First-principles data

cubic Ca3MgSe4 in #221; GGA-PBEsol (remark: doubtful); mean high-frequency relative permittivity 6.348; directionally averaged long-wavelength refractive index 2.520
monoclinic ZrTi2N3 in #15; DFT-LDA; average volume per atom 10.1 Å3/atom
cubic germanium monotelluride(100), 6.0 Å slab; GGA-PBE (remark: doubtful: it includes the strain energy of another functional's geometry); surface energy 0.07 J/m^2
alpha-cristobalite silicon dioxide in #92; non-SCC DFTB (tight binding); average volume per atom 13.5 Å3/atom [experiment: volume = 14.27 Å³/atom (diffraction)]
rhombohedral NbSiC2(11-20) in #160, 4.8 Å slab; GGA-PBE; mean NN distance 1.895 angstrom; geometric slab thickness excluding atomic radii 3.343 angstrom; shortest interatomic distance 1.825 angstrom
trigonal Hg3Zn3S5Se in #156, B replacing Zn (site 3 of 3), 1 out of 9; HSE06+D3(BJ) (remark: doubtful); total spin magnetic moment of the cell 0.000 μ_B; max. atomic spin moment ms 0.000 μ_B
rhombohedral indium monosulfide in #160, neutral In vacancy (site 1 of 2), 28-atom host supercell; DFT-LDA (remark: doubtful); total spin magnetic moment of the cell 0.000 μ_B; max. atomic spin moment ms 0.000 μ_B
hcp copper in #194, neutral interstitial H atom, 36-atom host supercell; rSCAN; near-Fermi-level density of states (DOS, window half-width ≈ 0.4 eV) 0.295 states/eV per atom
Janus SnSSe in P3m1, sheet, 3 layers; HSE06@PBE (remark: doubtful); ionization potential (IP) 6.11 eV
FePd3 in Pmmm, (110) surface, 6.7 Å film; GGA-PBE; net spin moment 1.05 Bohr magnetons per atom
trigonal Pb3S2Se in #164; PET-OMat-S (machine-learned potential); lowest optical-branch frequency at the BZ center (negative for an imaginary mode) 32.86 cm-1
Re2Ni4GaAl in C2/m, (100) surface, 3.5 Å film; r2SCAN meta-GGA; near-Fermi-level density of states (DOS, window half-width ≈ 0.2 eV) 1.196 states/eV per atom
rhombohedral Li2TiMoO6 in #146, Zn replacing Li (6-fold site), 25% Zn doping; TASK (remark: doubtful); calculated largest gap near EF 2.509 eV
Si3Ge2C3 in Fmm2, (110) surface, 9.5 Å film; HSE06@PBE; electron affinity χ 4.56 eV
orthorhombic TiNbGe4(110) in #22, 8.6 Å slab; PW91; near-Fermi-level density of states (DOS, window half-width ≈ 0.2 eV) 0.679 states/eV per atom
zircon-type hafnium orthosilicate(110), 9.4 Å slab; PBE0@PBE; calculated band gap 6.94 eV [experiment: bulk HfSiO4 (amorphous): band gap = 6.0 eV]
CdZnCl4 in C2/m, sheet, 2 layers; r2SCAN meta-GGA; ionization potential (IP) 8.21 eV
Zn2SeS in P3m1, (11-20) surface, 7.8 Å film; GGA-PBE; electron affinity χ 3.12 eV
orthorhombic tantalum(V) nitride(001), 10.2 Å slab; RPBE; electron affinity χ 3.28 eV
monoclinic magnesium metasilicate(100) in #12, 10.3 Å slab; GGA-PBE; calculated Eg (direct) 3.219 eV [experiment: bulk MgSiO3 (enstatite, Pbca): band gap = 8.8 eV (300 K, normal-incidence specular reflectance)]
tetragonal dicopper antimonide(100) in #129, 6.1 Å slab; GGA-PBE; mean NN distance 2.556 angstrom; geometric slab thickness excluding atomic radii 4.252 angstrom; shortest interatomic distance 2.506 angstrom
Pt2Mo-type VNi2 in Immm, (010) surface, 7.0 Å film; GGA-PBEsol; work function Φ 4.61 eV
monoclinic Sr3Ge2As4 in #14, Se replacing As (site 2 of 4), 1 out of 16; GGA-PBEsol; lattice parameter a 7.587 angstrom; length of lattice vector b 18.37 angstrom; unit cell dimension c 7.457 angstrom; mean dopant–nearest-neighbour distance 2.605 angstrom; relative change in mean atomic volume -0.096 %
WMoSi4 in I41/amd, (001) surface, 11.7 Å film; GGA-PBEsol; surface energy 2.71 J/m^2
NiAs-type chromium antimonide(10-10) in #194, 13.7 Å slab; PET-OMat-S (machine-learned potential); surface energy 0.89 J/m^2
Ba2S3 in I41md, (110) surface, 6.5 Å film; GGA-PBE; surface energy 0.43 J/m^2
rhombohedral InGaS2 in #160, 2D slab, layer count 2; PBE+D3; calculated band gap 1.39 eV
monoclinic Mo2CoS4(100) in #12, 5.6 Å slab; PET-OMAD-S (machine-learned potential); surface energy 2.67 J/m^2
trigonal In3GaTeSe3 in #156, As replacing Se (site 1 of 3), 1 out of 12; PBE+D3(BJ) (remark: doubtful: the moment doesn't fit the electron count, so bands are partly filled on this k-mesh); total spin magnetic moment of the cell 0.782 μ_B; max. atomic spin moment ms 0.067 μ_B
FeSi-type osmium monosilicide, neutral Si-on-Os antisite defect, supercell size: 32 atoms, chemical potential limit: Si-rich; GGA-PBE; defect formation energy 1.61 eV
gallium(III) arsenide(110), 10.2 Å slab; HSE06@PBE; ionization potential (IP) 5.28 eV [experiment: ionisation energy = 5.56 eV ((110) face)]
Ni2GeSi in Pmm2; SevenNet-0 (machine-learned potential) (remark: doubtful); average volume per atom 12.5 Å3/atom